In4AsSb3 in R3m / DFT (LDA) / formation energy -0.12 eV/atom
CuAu-ordered In0.5Ga0.5Sb / DFT-PBEsol / volume 31.4 Å³/atom
cubic NaH in Fm-3m, -2.25% (001) biaxial strain / DFT-PBE / volume 13.2 Å³/atom [lab value: unstrained NaH (Fm-3m): volume 14.53 Å³/atom (diffraction)]
WSe2, 2D slab / HSE06@PBE / theoretical band gap 2.14 eV
tetragonal Ge in I4/mmm / DFT-PBEsol / density 4.985 g/cm³ / mean distance to the nearest neighbour 2.448 Å / lattice constant a 6.939 Å / lattice constant c 4.020 Å / mean distance from the Ge site to its 4 nearest neighbours 2.465 Å [lab value: Ge (α, Fd-3m): density 5.32 g/cm³]
hexagonal TiO2 in P6222, strained +1.5% in shear between [1-100] and [11-20] / DFT-PBEsol / energy relative to the unstrained cell 0.258 meV/atom / shear stress 0.290 GPa
trigonal ordered ScIn0.5Ga0.5O3 in P-3m1, +1.6% (0001) biaxial strain / MACE-MPA-0+D3(BJ) (machine-learned potential) / volume 12.6 Å³/atom
rhombohedral Bi2Te3 in R-3m / HSEsol / theoretical band gap 0.49 eV [lab value: band gap 0.13 eV (tetradymite-type, 300 K)]
hexagonal LaTeCl in P63mc / PET-MAD-S 1.6+D3(BJ) (machine-learned potential) / shear modulus (Hill average) 18.32 GPa / Young's modulus (Hill average) 48.47 GPa / elastic constant C11 72.08 GPa / elastic constant C12 40.68 GPa / elastic constant C13 29.85 GPa / elastic constant C33 67.29 GPa
rhombohedral AlBiO3 in R3m, +0.5% (0001) biaxial strain / revPBE / theoretical smallest direct gap 2.985 eV
MnFePt in Fmm2, -1.5% uniaxial strain along [001] / DFT-PBE (remark: doubtful: the cell may not be fully relaxed) / mean transverse strain 0.475 %
tetragonal RuZrSr2O6 in I4/m, +3.6% (001) biaxial strain / DFT-r2SCAN / density of states within about 0.2 eV of the Fermi level 0.235 states/eV per atom / spin polarisation near the Fermi level -100 % / largest spin moment on one atom 1.474 μB / energy relative to the unstrained cell 29.89 meV/atom / mean in-plane stress, positive in tension 9.690 GPa
tausonite (TiSrO3) / GW (G0W0@PBE) / theoretical band gap 3.42 eV [lab value: band gap 3.2 eV (298 K)]
tetragonal Pt3Nb4P8 in P-4m2 / BLYP / density of states within about 0.4 eV of the Fermi level 0.465 states/eV per atom
trigonal ordered Sc0.25Al0.75N in P3m1 / SevenNet-0 (machine-learned potential) / formation energy -1.45 eV/atom
cubic TaBaO3 in Pm-3m / SevenNet-0 (machine-learned potential) / volume 14.2 Å³/atom